Simulation summary

Experimentally, bulk NaCl (Fm-3m) has a band gap of 8.6 eV (298 K). When the (001) rock salt sodium chloride surface (space group Fm-3m, no. 225) (8.4 Å thick) is calculated with HSE06@PBE, the calculated smallest direct gap is 6.347 eV.
When BiSbSeTe2 (space group Pm) is calculated with r2SCAN+D3(BJ), the calculated smallest direct gap is 0.375 eV.
When a (11-20) slab of calcium hydride chloride (CaHCl) (space group P63/mmc, no. 194) (5.8 Å thick) is calculated with PBE+D3(BJ), the calculated smallest direct gap is 2.959 eV.
We ran HSE06@PBE on a 2D sheet of ZrSSe (space group P3m1, no. 156) (1 ML) (remark: doubtful: differences from other cells or methods may come from unequal k-meshes, smearings or other settings) and found that its calculated smallest direct gap is 2.317 eV.
We ran PBE0@PBE on SnSSe (space group C2/m, no. 12) and found that its calculated smallest direct gap is 2.360 eV.
We ran HSE03 on lithium arsenide (Li3As) (space group Fm-3m, no. 225) and found that its calculated smallest direct gap is 2.905 eV.
When ZnTe (cubic, F-43m) is measured, the band gap is 2.26 eV (300 K). When zinc telluride (ZnTe) (space group P63mc, no. 186) is calculated with DFT-PBEsol, the calculated smallest direct gap is 1.252 eV.
As measured, bulk Ga0.25Al0.75As (alloy, F-43m) has a smallest direct gap of 2.42 eV (300 K, Schottky barrier photoresponse). When the (010) ordered Ga0.25Al0.75As surface (space group Cm, no. 8) (6.0 Å thick) is calculated with HSE06@PBE, the calculated smallest direct gap is 1.628 eV.
As measured, TlI (Cmcm) has a band gap of 2.8 eV. When thallium(I) iodide (TlI) (space group Fm-3m, no. 225) is calculated with hybrid DFT (HSE06), the calculated smallest direct gap is 2.873 eV.
When the (11-20) ordered YGa0.5In0.5N2 surface (space group R-3m, no. 166) (5.0 Å thick) is calculated with DFT-PBEsol (remark: doubtful: the gap is so narrow that the bands may be crossed or inverted), the calculated smallest direct gap is 0.016 eV.
When the (11-20) surface of Mg2Zn2S3Se (space group P3m1) (3.9 Å film) is calculated with WC, the calculated smallest direct gap is 3.099 eV.
In experiments on bulk ZnSe (wurtzite, P63mc), the band gap is 2.8 eV (300 K, direct). We ran rev-vdW-DF2 on the (10-10) wurtzite zinc selenide surface (13.8 Å thick) and found that its calculated smallest direct gap is 1.560 eV.
We ran DFT-PBEsol on ordered Sn0.5Si0.5O2 (space group Cmmm, no. 65) and found that its calculated smallest direct gap is 2.071 eV.
As measured, Bi2O3 (β, tetragonal, P-421c) has a band gap of 2.58 eV. When alpha-bismuth(III) oxide is calculated with DFT-PBEsol, the calculated smallest direct gap is 2.375 eV.
We ran PBE+D3(BJ) on ordered Mg0.5Cd0.5Se (space group R3m, no. 160) and found that its calculated smallest direct gap is 1.300 eV.
When the (11-20) PbSnSeTe surface (space group R3m, no. 160) (8.8 Å thick) is calculated with HSE06@PBE, the calculated smallest direct gap is 1.424 eV.
As measured, Mg0.25Zn0.75O (alloy, P63mc) has a band gap of 3.83 eV (film, optical absorption). When the (010) ordered Mg0.25Zn0.75O surface (space group Cm, no. 8) (8.1 Å thick) is calculated with RPBE, the calculated smallest direct gap is 2.032 eV.
When the (010) surface of Te2GeO6 (space group P21/c) (6.9 Å film) is calculated with HSE06@PBE, the calculated smallest direct gap is 3.775 eV.
When Ba2ZrS4 (space group I4/mmm, no. 139) is calculated with HSE06@PBE, the calculated smallest direct gap is 1.763 eV.
As measured, GeO2 (rutile, P42/mnm) has a band gap of 4.68 eV (10 K, optical absorption). We ran r2SCAN+rVV10 on alpha-cristobalite GeO2 (space group P41212) and found that its calculated smallest direct gap is 3.609 eV.
We ran HSE06@PBE on MoAsBr (space group R3m) and found that its calculated smallest direct gap is 1.450 eV.
We ran DFT (r2SCAN) on the (001) surface of ZrOSe (space group P213) (11.6 Å film) and found that its calculated smallest direct gap is 1.969 eV.
We ran PBE+D3(BJ) on the (100) Ba2CaB2O6 surface (space group C2/m, no. 12) (12.6 Å thick) (remark: doubtful) and found that its calculated smallest direct gap is 3.763 eV.
When CoAlO3 (space group R-3, no. 148) is calculated with TPSS, the calculated smallest direct gap is 1.664 eV.
When HfZrS4 (space group P2/m) is calculated with HSE06@PBE, the calculated smallest direct gap is 1.820 eV.
When a 2D sheet of silver nitrite (AgNO2) (space group Imm2, no. 44) (5L) is calculated with DFT (LDA), the calculated smallest direct gap is 0.950 eV.
We ran PBE0@PBE on the (100) ordered Mg0.5Zn0.5F2 surface (space group Cmmm, no. 65) (6.7 Å thick) and found that its calculated smallest direct gap is 7.553 eV.
When the (11-20) ordered Sc0.5Ga0.5N surface (space group P3m1, no. 156) (8.4 Å thick) is calculated with DFT-PBEsol, the calculated smallest direct gap is 1.876 eV.
In experiments on bulk YZnAsO (P4/nmm), the band gap is 1.9 eV (optical). When the (100) YZnAsO surface (space group P4/nmm, no. 129) (7.9 Å thick) is calculated with HSE06@PBE, the calculated smallest direct gap is 1.608 eV.
When the (11-20) ordered In0.5Al0.5P0.5As0.5 surface (space group R3m, no. 160) (12.2 Å thick) is calculated with r2SCAN+rVV10, the calculated smallest direct gap is 1.683 eV.
We ran HSE06@PBE on SnPtS2Se2 (space group Pm) and found that its calculated smallest direct gap is 1.676 eV.
We ran hybrid DFT (HSE06) on the (11-20) surface of Al2CS (space group R3m) (6.9 Å film) and found that its calculated smallest direct gap is 1.967 eV.